Task: estimate the PBEsol, on the structure from r2SCAN+rVV10 result for orthorhombic Cu3NbSe2S2 (space group Cmm2).
Answer: electronic dielectric constant calculated with PBEsol 7.35

Task: estimate the r2SCAN+rVV10 result for rhombohedral Na3BAs2 (space group R-3c).
Answer: magnetic moment 0.00 μB per atom

Q: What does r²SCAN give for monoclinic Cs2MoO4 (space group Cm)?
A: The mean atomic volume is 23.4 Å³ per atom.
As measured, Cs2MoO4 (Pnma) has a volume of 23.15 Å³/atom (diffraction).

Task: estimate the linear response in PBEsol result for orthorhombic LaPb2 (space group Cmmm).
Answer: total EPC strength 0.47